Calculated properties

According to DFT-HSE06, Na2BaHgSb2 (Pmc21) has a theoretical least direct gap of 0.10 eV and a theoretical band gap with spin-orbit coupling of 0.00 eV.
At the r2SCANh level, CaCo3O(PO4)3 (P2_1/m, no. 11) shows a theoretical least direct gap of 1.75 eV, a density of 3.72 g/cm³ and an energy above competing phases of 16 meV/atom.
According to DFT-HSE06, Ag2GaAlS4 (I-4, no. 82) has a theoretical least direct gap of 2.70 eV, a theoretical band gap with spin-orbit coupling of 2.69 eV, a density of 4.24 g/cm³ and an energy above competing phases of 1 meV/atom.
According to DFT-HSE06, Mg3ZnS4 (P-43m, no. 215) has a theoretical least direct gap of 4.08 eV, a density of 2.51 g/cm³ and an energy above competing phases of 25 meV/atom.
At the DFT (LDA) level, Cd4BeSe5 (I-4, no. 82) shows a theoretical least direct gap of 0.92 eV and a theoretical band gap with spin-orbit coupling of 0.79 eV.
At the DFT-HSE06 level, ZnIn2S4 (I-4, no. 82) shows a theoretical least direct gap of 2.65 eV and a theoretical band gap with spin-orbit coupling of 2.62 eV. Measurements on ZnIn2S4 (P63mc) find a band gap of 2.46 eV (powder, diffuse reflectance). Measurements on ZnIn2S4 (phase not stated) find a band gap of 2.6 eV (single crystal, photoelectric measurements).
According to DFT-HSE06, TlPrTe2 (R-3m, no. 166) (remark: 4f levels left out) has a theoretical least direct gap of 1.81 eV.
At the r2SCAN+U level, CrVW2O8 (Cmmm, no. 65) shows a theoretical least direct gap of 0.70 eV.
At the DFT-HSE06 level, Na2ZnSe2 (Ibam, no. 72) shows a theoretical least direct gap of 2.95 eV and a theoretical band gap with spin-orbit coupling of 2.82 eV. In the lab, Na2ZnSe2 (Ibam) shows a band gap of 2.9 eV (powder, diffuse reflectance).
At the DFT-HSE06 level, chalcopyrite TlCuTe2 shows a theoretical least direct gap of 0.09 eV, a density of 6.91 g/cm³ and an energy above competing phases of -15 meV/atom.
According to DFT-HSE06, MnSc3O6 (R-3, no. 148) has a theoretical least direct gap of 1.84 eV.
According to DFT-HSE06, Bi3GeS6 (R-3, no. 148) has a theoretical least direct gap of 0.62 eV.
At the r2SCAN+rVV10 level, Sc3InS6 (R3, no. 146) shows a theoretical least direct gap of 2.17 eV.
According to DFT-HSE06, Cu4ZrS4 (I-42m, no. 121) has a theoretical least direct gap of 2.06 eV and a theoretical band gap with spin-orbit coupling of 1.63 eV.
According to DFT-HSE06, AgV3O8 (C2/m, no. 12) has a theoretical least direct gap of 1.24 eV and a theoretical band gap with spin-orbit coupling of 1.10 eV.
According to DFT-HSE06, Sr3(AsO4)2 (R-3m, no. 166) has a theoretical least direct gap of 6.21 eV.